1. ordered Ga0.4Sc0.4Al0.2N [R3m, #160]: r2SCAN (remark: without LO-TO splitting) ω_max(Γ) 735 cm-1
2. Rb2Ba2BiSb [P-4m2, #115]: PBEsol (remark: without LO-TO splitting) ω_max(Γ) 108 cm-1
3. zinc blende Si0.5Ge0.5, +3.6% [001] uniaxial strain, lateral dimensions fixed: Tersoff (force field) (remark: without LO-TO splitting) ω_max(Γ) 431 cm-1; vs experimental value: Si0.5Ge0.5 (diamond-type random alloy, Fd-3m): highest zone-centre phonon 490 cm⁻¹ (film, 300 K, Raman scattering)
4. GaB2Sb3 [P3m1, #156]: PET-OMAD-S (machine-learned potential) (remark: without LO-TO splitting) ω_max(Γ) 577 cm-1